- aragonite CaCO$_{3}$ (Pnma): BLYP atomic volume 12.1 A^3/atom [experiment: volume = 11.35 Å³/atom (diffraction)]
- Li$_{2}$ZnSnSe$_{4}$ (Pc): vdW-DF3-opt2 atomic volume 24.7 A^3/atom [experiment: volume = 24.45 Å³/atom (296 K, diffraction)]
- thorianite (ThO$_{2}$): optB86b-vdW atomic volume 14.6 A^3/atom [experiment: volume = 14.57 Å³/atom (diffraction)]
- sanmartinite (ZnWO$_{4}$): LDA atomic volume 10.5 A^3/atom [experiment: volume = 11.03 Å³/atom (diffraction)]
- L12 ScAl$_{3}$: r2SCAN+D3 atomic volume 16.8 A^3/atom
- β-NbPt$_{3}$: optB88-vdW atomic volume 16.0 A^3/atom [experiment: volume = 15.35 Å³/atom (diffraction)]
- Li$_{2}$MoO$_{4}$ (R$\bar{3}$): PBE atomic volume 14.0 A^3/atom [experiment: volume = 13.49 Å³/atom (150 K, diffraction)]
- NaH (Fm-3m): PET-OMat (a learned potential that was trained on PBE), at its own relaxed structure and not DFT's atomic volume 14.1 A^3/atom [experiment: volume = 14.53 Å³/atom (diffraction)]